| Formula | Symmetry | Case | expt. | Method | Remark | Result |
|---|---|---|---|---|---|---|
| V3W2 | Fmmm | - | - | MACE-MPA-0 (machine-learned potential) | - | lowest optical phonon at the zone centre (negative if imaginary) 94.15 cm⁻¹ |
| ScCdNi4 | F-43m | -2% uniaxial strain along [001] | - | r2SCAN | - | calculated band gap 0.00 eV |
| AuPd3 | I4/mmm | - | - | HSE12 | - | density of states within about 0.2 eV of the Fermi level 0.690 states/eV per atom; mean Fermi velocity 5.006 10⁵ m/s |
| BaMg2Au | R3m | - | - | r2SCAN | - | calculated band gap 0.00 eV |
| GaPdSrBa | R3m | at p = 2 GPa | - | r2SCAN | - | volume 33.6 Å³ per atom |
| Sr4Te3 | R-3m | at 2 GPa | - | LC-ωPBE | - | volume 38.2 Å³ per atom |
| PbSrS2 | R-3m | - | - | PET-OMat-S (machine-learned potential) | without LO-TO splitting | highest zone-center phonon 233 cm⁻¹ |
| Zn2Hg4Se5Te | P3m1 | +2% biaxial strain in the (10-10) plane | - | Stillinger-Weber (force field) | - | lowest optical phonon at the zone centre (negative if imaginary) 22.46 cm⁻¹ |
| LuH2S2Cl | P21/m | - | - | r2SCAN | - | volume 18.1 Å³ per atom |
| Ru2ZnB2 | P4/mbm | - | - | MACE-MPA-0 (machine-learned potential) | doubtful: the cell is unstable against strain in DFT | elastic constant C44 116.0 GPa; Poisson's ratio (Hill average) 0.341; longitudinal speed of sound in a polycrystal 6.854 km/s; transverse speed of sound in a polycrystal 3.365 km/s; elastic Debye temperature 519.2 K |
| Be4Se3O | P-43m | +2% uniaxial strain along [110], other dimensions held | - | PET-OMat-S (machine-learned potential) | - | energy relative to the unstrained cell 3.267 meV/atom; uniaxial stress, positive in tension 3.520 GPa |
| chalcopyrite CuBS2 | - | (100) in-plane biaxial strain of +2.25%, no out-of-plane cell relaxation | CuBS2 (I-42d): optical gap 3.61 eV (at an unstated temperature, by diffuse reflectance, on a powder) | r2SCAN | - | calculated smallest direct gap 2.074 eV |
| Al6VNb | P4/mmm | - | - | HSE06 | - | density of states within about 0.2 eV of the Fermi level 0.102 states/eV per atom; shear modulus (Hill average) 113.5 GPa; Young's modulus (Hill average) 265.8 GPa; elastic constant C11 261.0 GPa; elastic constant C12 97.54 GPa; elastic constant C13 50.82 GPa |
| SnNa2F6 | P-31m | - | - | r2SCAN | - | volume 13.5 Å³ per atom |
| CdMg3B8 | P6/mmm | - | - | vdW-DF-cx | - | density of states within about 0.4 eV of the Fermi level 0.214 states/eV per atom |
| Mg4RhAu | P4/mmm | - | - | PET-OMAD-S (machine-learned potential) | - | formation energy -0.39 eV per atom |
| Zn2CdS3 | Cc | - | - | PBEsol | - | volume 20.9 Å³ per atom |
| epsilon-FeSi | - | - | band gap 0.07 eV (cubic B20, single crystal, 10 K, infrared reflectivity with Kramers-Kronig analysis) | HSE12 | doubtful: the k-points may have missed a band edge, or a crossing of bands | calculated band gap 1.97 eV |
| HgKF | P4/nmm | - | - | LMBJ | - | electron effective mass 0.40 electron masses |
| Pb2Si5C | Cmm2 | - | - | r2SCAN | - | volume 21.5 Å³ per atom |
| MoKCs2F6 | Fm-3m | - | - | HSEsol | - | volume 19.0 Å³ per atom |
| AlBAs2 | P-4m2 | -2% (100) biaxial strain | - | r2SCAN | - | energy relative to the unstrained cell 10.99 meV/atom; mean in-plane stress, positive in tension -4.963 GPa |
| Ge3Si7 | R3m | - | - | rSCAN | - | electron effective mass 0.26 electron masses |
| ZnLaPO | R-3m | - | - | r2SCAN | - | lowest optical phonon at the zone centre (negative if imaginary) 73.20 cm⁻¹; mean electronic relative permittivity 7.862; long-wavelength refractive index (mean over directions) 2.804 |
| RhTlRb2F6 | Fm-3m | - | - | HSE06 | - | calculated smallest direct gap 4.439 eV |
| Mg2Sc6C | Fm-3m | - | - | HISS | - | volume 21.9 Å³ per atom |
| Al5AsSb4 | Cm | - | - | r2SCAN | - | electron effective mass 0.33 electron masses |
| fluorite-type Sn2Pt | - | - | - | WC | doubtful | density of states within about 0.4 eV of the Fermi level 0.431 states/eV per atom |
| MgYScAl | F-43m | - | - | HSE06 | - | bulk modulus 62 GPa |
| hexagonal MoP | - | uniaxial strain ε = +0.8% along [1-100] | unstrained MoP (P-6m2): volume 14.35 Å³/atom (diffraction) | PET-MAD-S 1.6 (machine-learned potential) | - | volume 14.5 Å³ per atom |
| TiRh2Zn | P4/mmm | - | - | MS-PBEl | - | volume 14.0 Å³ per atom |
| WVHf2 | Fm-3m | - | - | optPBE-vdW | - | volume 18.6 Å³ per atom |